First-principles data

DFT (PBEsol) run on Ta₂W₂Ge₃Si₅ [Pm, monoclinic], [001] axis strained uniaxially by +3.6% finished: density of states within about 0.4 eV of the Fermi level = 0.273 states/eV per atom, energy relative to the unstrained cell = 22.55 meV/atom, uniaxial stress, positive in tension = 13.20 GPa
DFT (PBE) run on TaNbV₂N₄ [Pm, monoclinic], [100] axis strained uniaxially by +0.75% finished: density of states within about 0.4 eV of the Fermi level = 0.171 states/eV per atom, energy relative to the unstrained cell = 0.897 meV/atom, uniaxial stress, positive in tension = 4.075 GPa
optB88-vdW run on ordered W₀.₅Mo₀.₅Al₅ [P312, trigonal] finished: density of states within about 0.4 eV of the Fermi level = 0.180 states/eV per atom
revTPSS run on Nb2Se5 [Pbam], at 2 GPa finished: density of states within about 0.4 eV of the Fermi level = 0.238 states/eV per atom
SCAN run on HgSTe₄ [Pmmn, orthorhombic], under 6 GPa (remark: doubtful) finished: density of states within about 0.4 eV of the Fermi level = 0.423 states/eV per atom
r2SCAN meta-GGA run on Ba₃Nb₂SnO₉ [P4/mmm, tetragonal] finished: density of states within about 0.4 eV of the Fermi level = 0.188 states/eV per atom
DFT (PBE) run on Co₃NiSi₈ [C2/m, monoclinic], +1% equibiaxial strain in (001) finished: density of states within about 0.4 eV of the Fermi level = 0.270 states/eV per atom, energy relative to the unstrained cell = 2.131 meV/atom, mean in-plane stress, positive in tension = 2.521 GPa
DFT-LDA run on ordered NiS₀.₅Te₀.₅ [Cm, monoclinic] finished: density of states within about 0.4 eV of the Fermi level = 0.710 states/eV per atom
DFT (PBEsol) run on MnFe₂Pd₄Ni₅ [Pmm2, orthorhombic], +1% equibiaxial strain in (001) finished: density of states within about 0.4 eV of the Fermi level = 0.834 states/eV per atom, spin polarisation near the Fermi level = -42.83 %, largest spin moment on one atom = 3.447 μB, energy relative to the unstrained cell = 1.881 meV/atom, mean in-plane stress, positive in tension = 2.498 GPa
LAK run on NbZr₂TiSi₈ [Amm2, orthorhombic] finished: density of states within about 0.4 eV of the Fermi level = 0.336 states/eV per atom
DFT (PBEsol) run on W3MoSi8 [P2/m], -1.2% biaxial strain in the (010) plane finished: density of states within about 0.4 eV of the Fermi level = 0.111 states/eV per atom, energy relative to the unstrained cell = 7.341 meV/atom, mean in-plane stress, positive in tension = -7.567 GPa
DFT (PBEsol) run on C14 TiFe₂, under biaxial strain of -4.5% in the (0001) plane, other dimensions fixed finished: density of states within about 0.4 eV of the Fermi level = 1.184 states/eV per atom, spin polarisation near the Fermi level = -2.40 %, largest spin moment on one atom = 0.626 μB, energy relative to the unstrained cell = 94.49 meV/atom, mean in-plane stress, positive in tension = -30.46 GPa; vs experiment: TiFe2 (P63/mmc): ordered moment 1.4 μB (for Fe, the largest, on the 6h site, at 4 K)
DFT (PBE) run on TaNbTiN₃ [P-62m, hexagonal] finished: density of states within about 0.4 eV of the Fermi level = 0.259 states/eV per atom
DFT (PBE) run on TaW3Si8 [C2/m], +2% uniaxial strain along [100] finished: density of states within about 0.4 eV of the Fermi level = 0.222 states/eV per atom, energy relative to the unstrained cell = 7.375 meV/atom, uniaxial stress, positive in tension = 8.389 GPa
DFT (PBEsol) run on Ti₁₂Zn₂TlSn [P-6m2, hexagonal] finished: density of states within about 0.4 eV of the Fermi level = 1.169 states/eV per atom
DFT (PBE) run on HfWO₄ [Pc, monoclinic], +3.6% [001]/[010] shear strain finished: density of states within about 0.4 eV of the Fermi level = 0.338 states/eV per atom
r2SCAN meta-GGA run on Ta₂Nb₃MoC₆ [P3m1, trigonal] finished: density of states within about 0.4 eV of the Fermi level = 0.364 states/eV per atom
PBE+D3(BJ) run on Sc₃B₅N₈ [Imm2, orthorhombic], keeping the Al₃B₅N₈ lattice finished: density of states within about 0.4 eV of the Fermi level = 0.097 states/eV per atom
DFT (PBEsol) run on BaW₆O₁₈ [P6mm, hexagonal], +1.5% equibiaxial strain in (0001) finished: density of states within about 0.4 eV of the Fermi level = 0.173 states/eV per atom, mean in-plane stress, positive in tension = 6.341 GPa
DFT-LDA run on ZrVSe₄ [Pc, monoclinic], -2.4% equibiaxial strain in (001) finished: density of states within about 0.4 eV of the Fermi level = 0.383 states/eV per atom, spin polarisation near the Fermi level = 65.90 %, largest spin moment on one atom = 1.473 μB
MS2 run on NiCo2Te4 [Fd-3m] finished: density of states within about 0.4 eV of the Fermi level = 0.430 states/eV per atom
rev-vdW-DF2 run on NbSTe [P3m1, trigonal], P3m1-type order, 20% pairs of dissimilar atoms (remark: doubtful) finished: density of states within about 0.4 eV of the Fermi level = 0.745 states/eV per atom
DFT (PBE) run on RuW₂NbO₈ [Cmmm, orthorhombic], under 12 GPa (remark: doubtful) finished: density of states within about 0.4 eV of the Fermi level = 0.299 states/eV per atom
r2SCAN meta-GGA run on LiMg₆MnO₈ [P4/mmm, tetragonal] finished: density of states within about 0.4 eV of the Fermi level = 0.032 states/eV per atom, spin polarisation near the Fermi level = 99.88 %, largest spin moment on one atom = 3.314 μB